Task: estimate the r2SCAN meta-GGA result for AsFeNi [Pm, No. 6].
Answer: volume 13 Å³ per atom

Task: estimate the r²SCAN+U result for AlMoO3 [C2/c].
Answer: volume 12 Å³ per atom

Q: What does r2SCAN meta-GGA give for BaPt(BO3)2 [R-3]?
A: The volume is 13 Å³ per atom.

Q: What does r²SCAN+rVV10 give for PbSbTe3 [R3m, No. 160]?
A: The volume is 33 Å³ per atom.

Task: estimate the HSE06 hybrid DFT result for KVO2(TeO4)·H2O [P21/c, No. 14].
Answer: volume 14 Å³ per atom

Q: What does r²SCAN+U give for CoO7P2 [P21/c, No. 14]?
A: The volume is 11 Å³ per atom.

Task: estimate the r²SCAN+rVV10 result for Ag6Ca3Sn5 [Immm, No. 71].
Answer: volume 23 Å³ per atom

Q: What does r2SCAN meta-GGA give for Nb2Pd [Fmmm, No. 69]?
A: The volume is 17 Å³ per atom.

Task: estimate the r2SCAN meta-GGA result for C5Ta2Zr4 [C2/m, No. 12].
Answer: volume 13 Å³ per atom

Q: What does vdW-DF-cx give for CaSb2Zn2 [P-3m1, No. 164]?
A: The volume is 25 Å³ per atom.
Measurements on it find a volume of 25.50 Å³/atom (diffraction).

Task: estimate the r2SCAN meta-GGA result for AlNi6Si [P4/mmm, No. 123].
Answer: volume 11 Å³ per atom

Q: What does r2SCAN meta-GGA give for HoPt [Pnma]?
A: The volume is 22 Å³ per atom.

Q: What does r2SCAN meta-GGA give for Cu3O12V4 [Im-3, No. 204]?
A: The volume is 10 Å³ per atom.

Task: estimate the r2SCAN meta-GGA result for Ge4O9Sn [C2, No. 5].
Answer: volume 13 Å³ per atom

Q: What does r2SCAN meta-GGA give for Li2CN2 [I4/mmm]?
A: The volume is 12 Å³ per atom.
In the lab, it shows a volume of 11.78 Å³/atom (diffraction).

Q: What does r2SCAN meta-GGA give for Al2O6Zn3 [R3m, No. 160]?
A: The volume is 10 Å³ per atom.